Simulation summary

Calculations on CrVO4-type gallium phosphate (Cmcm, #63) with HSE06 yield a calculated minimum vertical gap between the valence and conduction bands of 5.56 eV, a density of 4.38 g/cm³ and an energy relative to the most stable decomposition products of 74 meV per atom. As measured, GaPO4 (P3121) has a band gap of 7.1 eV. As measured, GaPO4 (α-quartz homeotype, P3121) has a density of 3.57 g/cm³ (single crystal, 298 K). With PBEsol, we obtain for Mg2VRh4Al (Fd-3m, #227) a calculated VBM–CBM gap of 0.00 eV. Calculations on Ca4PbO5 (I4/m, #87) with HSE06 yield an E_form of -2.54 eV/atom. With the study of doping limits (r2SCAN+rVV10, against HSE06's band edges), we obtain for MgBe4Se5 (I-4, #82) a p-type dopability limit above the valence band edge of -0.34 eV and an n-type doping limit (E_CBM − E_F) of 0.59 eV. With r2SCAN+rVV10, we obtain for CuPt-type InGaP2 an E_form of -0.39 eV/atom. Calculations on Ti8MoC6Sb2 (Cm, #8) with r2SCAN yield an average volume per atom of 13.5 A^3/atom. With r2SCAN+rVV10, we obtain for Y5Ag2Sb2 (Cmce, #64) an E_form of -0.72 eV/atom. With r2SCAN+rVV10, we obtain for RbKCuP(101) surface (Pnma, #62) a semilocal electron affinity χ = E_vac − E_C of 0.74 eV and an ionization potential (semilocal DFT) of 1.91 eV. With band alignment in G0W0 (on r2SCAN's bands), we obtain for CsSi3BP4(010) surface (Pbcm, #57) an E_vac − E_VBM at the G0W0 level of 2.43 eV and a one-shot GW electron affinity at the most stable facet of 0.14 eV. Calculations on Sb2SiTe4 (R-3m, #166) with rev-vdW-DF2 yield an E_form of -0.03 eV/atom. Calculations on Nb6HgAl (P4/nmm, #129) with r2SCAN yield a density of 8.87 g/cm³, an energy relative to the most stable decomposition products of 48 meV per atom, an atomization energy per atom of 5.41 eV/atom and a density of states at the Fermi level of 0.72 per eV per atom. With HSE06, we obtain for Se8S (C2, #5) a calculated VBM–CBM gap of 1.74 eV.